Calculated properties

1. LuScTa2Se8 (Cm), +1.5% biaxial strain in the (010) plane: DFT (PBE) lattice constant a 19.59 Å, lattice constant b 4.975 Å, lattice constant c 6.956 Å, density 5.954 g/cm³, mean distance to the nearest neighbour 2.528 Å, shortest distance from Se to its first shell of neighbours 2.342 Å
2. WMoPt3Al7 (P312): r2SCAN meta-GGA volume 15 Å³/atom
3. FeCu<sub>3</sub> (P4/mmm): EAM (force field) (remark: doubtful) bulk modulus 130 GPa
4. ScGa<sub>2</sub>Al<sub>3</sub>N<sub>6</sub> (Cm): PET-MAD-S 1.6 (machine-learned potential) bulk modulus 186 GPa
5. RhCo<sub>2</sub>Ag (P3m1): AM05 net moment 1.0 μB/atom
6. NaPF<sub>4</sub> (R-3m): DFT-LDA elastic constant C13 55.41 GPa, elastic constant C33 96.08 GPa, elastic constant C44 36.96 GPa, Poisson's ratio (Hill average) 0.412, longitudinal speed of sound in a polycrystal 5.517 km/s, transverse speed of sound in a polycrystal 2.138 km/s
7. Bi<sub>2</sub>Te<sub>2</sub>S (R-3m), biaxial ε<sub>∥</sub> = +0.8%, (0001) plane: CHGNet 0.3.0+D3(BJ) (machine-learned potential) energy relative to the unstrained cell 0.296 meV/atom, mean in-plane stress, positive in tension 0.191 GPa
8. α-K<sub>2</sub>CO<sub>3</sub>: PET-MAD-S 1.6 (machine-learned potential) volume 16 Å³/atom; vs measured: K2CO3 (P21/c): volume = 15.71 Å³/atom (diffraction)
9. Ti<sub>2</sub>Ru<sub>2</sub>CN (I-4m2): DFT-LDA volume 11 Å³/atom
10. MoAs (I41md), on the lattice of TaAs: SCAN density of states within about 0.2 eV of the Fermi level 0.692 states/eV per atom, mean Fermi velocity 3.499 10⁵ m/s
11. Pb2FeTaO6 (Fm-3m), spins ferromagnetic: r2SCAN meta-GGA energy of formation -2.0 eV/atom
12. B1 SiC: GFN1-xTB (tight binding) energy relative to the R3m structure 169.7 meV/atom
13. CrI<sub>3</sub>, ultrathin sheet, in-plane strain: +3%, biaxial: WC electron affinity 4.5 eV
14. Sn<sub>2</sub>GePb (P3m1), -3% axial strain in the [0001] direction: rev-vdW-DF2 (remark: doubtful) energy relative to the unstrained cell 6.046 meV/atom
15. AlScSi<sub>2</sub>O<sub>7</sub> (C2): DFT (PBE) theoretical smallest direct gap 4.599 eV
16. Sr2PH (P4/mmm), on the lattice of Sr2AsH: HSE06 hybrid DFT (remark: doubtful: the step to a band edge, which was taken from another method's bands, may not hold here) theoretical smallest direct gap 1.303 eV
17. InTe (R3m), constrained to the InSe lattice: DFT-LDA lowest optical phonon at the zone centre (negative if imaginary) 37.04 cm⁻¹
18. ZnTe (P6<sub>2</sub>22): Stillinger-Weber (force field) (remark: doubtful: it relaxed to a cell whose proportions differ from the given one's by over 8%) volume 27 Å³/atom; vs measured: ZnTe (F-43m): volume = 28.22 Å³/atom (diffraction)
19. Mg<sub>2</sub>GeSiO<sub>6</sub> (R3): DFT (PBEsol) hole mass (harmonic mean over directions) 2.245 m_e
20. Pb<sub>2</sub>HfTiO<sub>6</sub> (P4mm), -0.5% axial strain in the [001] direction: DFT (PBEsol) volume 13 Å³/atom
21. ordered Mg<sub>0.5</sub>Hg<sub>0.5</sub>Se (R-3m): DFT (PBEsol) (remark: doubtful) density of states within about 0.2 eV of the Fermi level 0.208 states/eV per atom
22. TaNbO<sub>5</sub> (Cmmm): DFT (PBEsol) energy of formation -2.6 eV/atom
23. Pb<sub>2</sub>InNbO<sub>6</sub> (Amm2): DFT (PBEsol) (remark: without LO-TO splitting) top optical phonon 731 cm-1
24. face-centered cubic Pd: DFT (PBE) density of states at the Fermi level 2.394 states/eV per atom, mean Fermi velocity 2.704 10⁵ m/s